DFT results

Q: What does MEAM (force field) give for 4H-SiC [P63mc] (at 5 GPa)?
A: The average volume per atom is 10.1 Å³/atom.
When SiC (R3m) at ambient pressure is measured, the volume is 10.35 Å³/atom (diffraction).

Q: What does r2SCAN meta-GGA give for Ti2HfMoC4 [C2/m] (+1.2% uniaxial strain along [010])?
A: The average volume per atom is 10.8 Å³/atom.

Task: estimate the PET-OMat-S (machine-learned potential) result for ordered AlP$_{0.5}$Sb$_{0.5}$ [R3m, #160].
Answer: average volume per atom 25.3 Å³/atom

Task: estimate the SevenNet-0 (machine-learned potential) result for CrNi$_{3}$Tl$_{2}$Se$_{4}$ [P$\bar{4}$m2, #115] (uniaxial [001] strain of -0.5%) (remark: doubtful: it relaxed to a cell whose proportions differ from the given one's by over 8%).
Answer: average volume per atom 20.5 Å³/atom

Task: estimate the DFT (PBEsol) result for α-LiMgP (uniaxial [110] strain of +1%).
Answer: average volume per atom 17.8 Å³/atom

Q: What does DFT (PBE) give for NiPdSi$_{2}$ [P2$_{1}$/m, #11]?
A: The average volume per atom is 13.7 Å³/atom.

Task: estimate the PET-OMAD-S (machine-learned potential) result for ZrSn$_{3}$Se$_{8}$ [R$\bar{3}$m, #166].
Answer: average volume per atom 26.0 Å³/atom

Task: estimate the SevenNet-l3i5 (machine-learned potential) result for ordered Al$_{0.5}$In$_{1.5}$O$_{3}$ [R3, #146] (-2.4% (11$\bar{2}$0) biaxial strain).
Answer: average volume per atom 11.6 Å³/atom

Q: What does DFT (PBE) give for Cu3Ag3Sn2 [P4mm] (at 5 GPa)?
A: The average volume per atom is 16.5 Å³/atom.

Q: What does RPBE give for Cd$_{3}$HgSTe$_{3}$ [Pm, #6] (-0.5% (100) biaxial strain)?
A: The average volume per atom is 34.2 Å³/atom.

Q: What does PET-OMAD-S+D3(BJ) (machine-learned potential) give for CaSc$_{2}$Si$_{2}$ [P4mm, #99]?
A: The average volume per atom is 27.7 Å³/atom.

Task: estimate the PET-MAD-S 1.6 (machine-learned potential) result for InBNP [Cm].
Answer: average volume per atom 13.5 Å³/atom

Task: estimate the DFT (PBEsol) result for GaIn$_{5}$N$_{6}$ [P3m1, #156].
Answer: average volume per atom 14.8 Å³/atom

Task: estimate the DFT (PBE) result for rock-salt GeSe [Fm$\bar{3}$m, #225].
Answer: average volume per atom 22.7 Å³/atom
When GeSe (Pnma) is measured, the volume is 22.57 Å³/atom (diffraction).

Task: estimate the PET-OMAD-S (machine-learned potential) result for BAl$_{2}$PAs$_{2}$ [Imm2, #44].
Answer: average volume per atom 18.6 Å³/atom

Task: estimate the SevenNet-l3i5 (machine-learned potential) result for tetragonal perovskite PbTiO$_{3}$ (remark: doubtful: it relaxed to a cell whose proportions differ from the given one's by over 8%).
Answer: average volume per atom 14.1 Å³/atom
As measured, it has a volume of 12.67 Å³/atom (158 K, diffraction).